First-principles data

LDA gives AlB2-type MoB$_{2}$ an atomic volume of 8.5 Å^3/atom. Measurements on it find a volume of 8.27 Å³/atom (diffraction). PET-OMAD-S (machine-learned potential) gives LiNbS$_{3}$ in R3c an atomic volume of 18.8 Å^3/atom. optB88-vdW gives HfS$_{2}$ in Fm$\bar{3}$m an atomic volume of 20.1 Å^3/atom. PET-OMAD-S (machine-learned potential) gives In4NP2Sb in P-4m2 an atomic volume of 24.4 Å^3/atom. r²SCAN predicts that Ta2Al3C4 in P63/mmc (-1% biaxial strain in the (11-20) plane) has an atomic volume of 11.0 Å^3/atom. vdW-DF-cx predicts that NbS2 in P-3m1 has an atomic volume of 18.5 Å^3/atom. PBE+D3 predicts that GaAlP2 in R3m has an atomic volume of 20.6 Å^3/atom. PET-OMat-S (machine-learned potential) gives HfSi$_{5}$C$_{4}$Ge$_{2}$ in Pmm2 an atomic volume of 14.5 Å^3/atom. PBE gives ordered In$_{0.75}$Ga$_{0.25}$N in Pm an atomic volume of 14.9 Å^3/atom. MACE-MPA-0 (machine-learned potential) predicts that Mg$_{2}$CdZnO$_{4}$ in P3m1 (P3m1 ordered phase, 20% dissimilar pairs) has an atomic volume of 13.3 Å^3/atom. PET-OMat-S (machine-learned potential) predicts that GeSi$_{5}$ in C2/m has an atomic volume of 20.9 Å^3/atom. MACE-MPA-0 (machine-learned potential) gives ordered Sn$_{0.625}$Ge$_{0.375}$ in P$\bar{4}$3m (under biaxial strain of +2.4% in the (001) plane) an atomic volume of 31.0 Å^3/atom. PBE gives InGa$_{2}$N$_{3}$ in Cm (under biaxial strain of -1% in the (100) plane) an atomic volume of 13.0 Å^3/atom. r²SCAN predicts that D023 ZrAl$_{3}$ in I4/mmm (at 6 GPa) has an atomic volume of 16.4 Å^3/atom. In experiments on ZrAl3 (I4/mmm) at ambient pressure, the volume is 17.34 Å³/atom (diffraction). PET-MAD-S 1.6 (machine-learned potential) gives hafnium niobium oxide (HfNbO4) in Pmn21 (P = 2 GPa) an atomic volume of 12.1 Å^3/atom. r²SCAN predicts that InSb has an atomic volume of 35.3 Å^3/atom. In the lab, it shows a volume of 33.98 Å³/atom (diffraction). rev-vdW-DF2 gives AlB3As4 in Imm2 (at 4.5 GPa) an atomic volume of 15.4 Å^3/atom. r²SCAN gives kyanite (Al$_{2}$SiO$_{5}$) in P$\bar{1}$ (at 3 GPa) an atomic volume of 9.0 Å^3/atom. Experimentally, Al2SiO5 (P-1) at ambient pressure has a volume of 9.13 Å³/atom (diffraction). PBE+U predicts that TiNF in F-43m has an atomic volume of 10.4 Å^3/atom. GFN1-xTB (tight binding) predicts that GeSi$_{2}$N$_{4}$ in Pm (under uniaxial strain of -2% in the [001] direction) has an atomic volume of 11.7 Å^3/atom. PBEsol gives ordered AlP$_{0.75}$As$_{0.25}$ in Amm2 (under uniaxial strain of -1.2% in the [010] direction) an atomic volume of 20.9 Å^3/atom. PBE+D3 gives SiSe$_{2}$ in Ibam an atomic volume of 28.7 Å^3/atom. Experimentally, SiSe2 (Ibam) has a volume of 28.28 Å³/atom (diffraction). GFN1-xTB (tight binding) predicts that In$_{3}$P$_{2}$As in P3m1 (under biaxial strain of -0.5% in the (0001) plane) has an atomic volume of 26.9 Å^3/atom. LDA predicts that AuInTe$_{2}$ in P$\bar{6}$m2 (at 2 GPa) has an atomic volume of 30.9 Å^3/atom. PBEsol gives NaZnO$_{4}$ in P2/m an atomic volume of 10.7 Å^3/atom. PET-OMat-S (machine-learned potential) predicts that Zr4BNS2 in #164 has an atomic volume of 15.7 Å^3/atom. PET-MAD-S 1.6 (machine-learned potential) predicts that PtCu$_{2}$ in C2/m (under biaxial strain of +3% in the (001) plane) has an atomic volume of 13.4 Å^3/atom. PET-OMat-S (machine-learned potential) predicts that B$_{2}$AlSb$_{3}$ in I$\bar{4}$m2 has an atomic volume of 22.1 Å^3/atom. MACE-MPA-0 (machine-learned potential) predicts that BaCuSeF in P4/nmm has an atomic volume of 21.4 Å^3/atom. GFN1-xTB (tight binding) gives PtS in P4$_{2}$/mmc (under biaxial strain of -1.5% in the (100) plane) an atomic volume of 18.5 Å^3/atom. Experiment gives unstrained PtS (P42/mmc) a volume of 18.36 Å³/atom (diffraction). LDA predicts that Pb$_{3}$MgSnS$_{5}$ in I4mm (under biaxial strain of +3% in the (100) plane) has an atomic volume of 24.1 Å^3/atom. MACE-MPA-0 (machine-learned potential) predicts that SrO$_{2}$ in I4$_{1}$/amd has an atomic volume of 20.0 Å^3/atom. Experiment gives SrO2 (I4/mmm) a volume of 13.76 Å³/atom (diffraction).